compound & symmetry & system & functional & strong optical absorption onset E$_{onset}$ at 10 μm⁻¹ [eV] & reflectance at 589 nm [%] & n(589 nm) & k at 589 nm & n(193 nm) & k at 193 nm & measured \\
\hline
GaAl2N3 & Imm2 & - & r²SCAN & 4.943 & 13.84 & 2.185 & 0.000 & 2.920 & 0.669 & GaAl2N3 (alloy, P63mc): refractive index 2.176 (film, in the basal plane, prism coupling at 632.8 nm) \\
orthorhombic Cu3 In1 S4 Sr1 & Ama2 & - & HSE06 & 2.922 & 22.77 & 2.826 & 0.015 & 2.513 & 1.528 & - \\
titanite-type CaGe2O5 & C2/c & at 16 GPa & r²SCAN & 5.701 & 9.595 & 1.897 & 0.000 & 2.225 & 0.271 & - \\
orthorhombic Al1 Ga4 In1 N6 & Pmm2 & - & r²SCAN & 3.422 & 19.86 & 2.588 & 0.210 & 2.818 & 1.137 & - \\